First-principles data

We ran PBEsol on Zn$_3$PbTe$_4$ (space group P6$_3$mc) and found that its C$_{33}$ is 63.22 GPa and its C$_{44}$ is 0.81 GPa. We ran PBE+D3(BJ) on tungsten disulphide (WS$_2$) (space group P6$_3$/mmc) ((0001) biaxial strain, ε = -3%) (remark: without LO-TO splitting) and found that its ω$_{max}$(Γ) is 450 cm^-1. When unstrained WS2 (P63/mmc) is measured, the highest zone-centre phonon is 438.3 cm⁻¹ (powder, 300 K, infrared reflectance). When lanthanum lutetium oxide (LaLuO$_3$) (space group P3m1) (under +6.75% shear between [0001] and [1-100]) is calculated with HSE06@PBE (remark: doubtful: the step to a band edge, which was taken from another method's bands, may not hold here), the calculated E$_{gap}$ is 5.92 eV. In experiments on LaLuO3 (Pnma), the optical gap is 5.6 eV (at an unstated temperature, on a single crystal). We ran PBE on La2MnSi3 (space group P6/mmm) and found that its cell length a is 8.327 Å and its c lattice constant is 4.361 Å. When PbHgTe$_2$ (space group R3m) ((0001) biaxial strain, ε = +2.4%) is calculated with r2SCAN+D3(BJ), the calculated E$_{gap}$ is 0.45 eV. When AlBNP (space group P3m1) (external pressure of 5 GPa) is calculated with PBE, the G$_{VRH}$ is 118.4 GPa, the Young's modulus (Voigt–Reuss–Hill average) is 292.6 GPa, the C$_{11}$ is 387.8 GPa, the C$_{12}$ is 95.76 GPa and the C$_{13}$ is 69.25 GPa. We ran SevenNet-l3i5 (machine-learned potential) on GaAl$_2$P$_2$As (space group Cm) and found that its G$_{VRH}$ is 37.26 GPa and its Young's modulus (Voigt–Reuss–Hill average) is 96.06 GPa. When Hf$_2$Zr$_2$VN$_5$ (space group R-3m) is calculated with PET-OMat-S (machine-learned potential), the B$_0$ is 238 GPa.